HSE06@PBE gives K4CdAsP in R3m (on the lattice of K4ZnAsP) a calculated energy band gap of 1.44 eV. B1WC predicts that C7H9N in C2/c (at 6 GPa) has a calculated energy band gap of 4.20 eV. DFT-r2SCAN predicts that ordered Ga0.875Al0.125Te0.375Se0.625 in P3m1 (+1.5% biaxial strain in the (0001) plane, other dimensions held) has a calculated energy band gap of 0.75 eV. DFT-HSE06 predicts that scheelite-type LuVO4 in I4_1/a (+0.75% shear strain between [001] and [100]) has a calculated energy band gap of 4.14 eV. As measured, LuVO4 (I41/amd) has an optical gap of 3.76 eV (at an unstated temperature, by optical absorption, on a single crystal). DFT-HSE06 predicts that half-Heusler TiNiGe in F-43m (+2.4% uniaxial strain along [111], other dimensions held) has a calculated energy band gap of 0.78 eV. DSH gives O2 Sr1 Zn1 in R-3m a calculated energy band gap of 5.29 eV. In the lab, O2 Sr1 Zn1 (Pnma) shows a band gap of 3.95 eV (nanostructure, optical absorption edge). DFT-r2SCAN predicts that Ca3IrO6 in Fm-3m (remark: doubtful: the run may have ended in a false, metastable or unconverged electronic or spin state) has a calculated energy band gap of 0.00 eV. HISS gives CoPd2PtTe6 in R-3 a calculated energy band gap of 0.00 eV. TASK gives B2 Ir1 in Pmmn a calculated energy band gap of 0.00 eV. r2SCAN+D3(BJ) gives Hf3 S2 Se1 Ta1 Te5 in Pm (-3% biaxial strain in the (010) plane) a calculated energy band gap of 0.00 eV. HSE06+D3 gives C6H8B2Te4 in P-1 a calculated energy band gap of 2.38 eV. HISS gives phi-AgIn2 in I4/mcm (-0.75% uniaxial strain along [001]) a calculated energy band gap of 0.00 eV. In experiments on unstrained AgIn2 (C16, I4/mcm), the band gap is 0 eV (a metal, no gap). GW (G₀W₀@PBE) predicts that C16H48Ge4In2P2 in P-1 has a calculated energy band gap of 5.60 eV. DFT (LDA) predicts that Pd1 Ta3 in Cmmm (at 4 GPa) has a calculated energy band gap of 0.00 eV. vdW-DF3-opt2 gives B20 RuGe (remark: doubtful: the gap is so narrow that the bands may be crossed or inverted) a calculated energy band gap of 0.13 eV. Measurements on it find a band gap of 0.15 eV (B20 cubic, ceramic, electrical resistivity). HSE12s predicts that Ac1 Ag1 Bi2 Li2 in P-3m1 (on the lattice of NaLi2AcBi2) has a calculated energy band gap of 0.51 eV.